Crystal; Symmetry; Case; Functional; Result; experiment
Al2 In1 P1 Sb2(11-20) surface; P3m1; 6.4 Å film; HSE06; theoretical smallest direct gap 0.826 eV; -
Al4 As1 P2 Sb1(11-20) surface; P3m1; 6.0 Å film; BEEF-vdW; theoretical smallest direct gap 0.836 eV; -
LiAgSO4; I-4; (100) surface, 5.1 Å film; HSE06; theoretical smallest direct gap 4.749 eV; -
Cs3 K2 Rb1 Sb2(11-20) surface; P3m1; 9.2 Å film; HSE06; theoretical smallest direct gap 0.367 eV; -
O4 Ti1 Zr1(100) surface; P-421m; 4.7 Å film; HSE06; theoretical smallest direct gap 5.343 eV; bulk O4 Ti1 Zr1 (alloy, Pbcn): band gap = 3.65 eV (diffuse reflectance at room temperature)
Al1 Ge1 O3(11-20) surface; P-31m; 4.8 Å film; LDA; theoretical smallest direct gap 2.283 eV; -
Ca2 Na3 O6 Ta1(001) surface; Fddd; 4.9 Å film; HSE06; theoretical smallest direct gap 3.261 eV; -
O3 Sn2; C2/m; 2D form, 1 layer; HSE06+D3(BJ); "theoretical smallest direct gap 2.859 eV; hole mass (harmonic mean over directions) 0.856 m_e"; -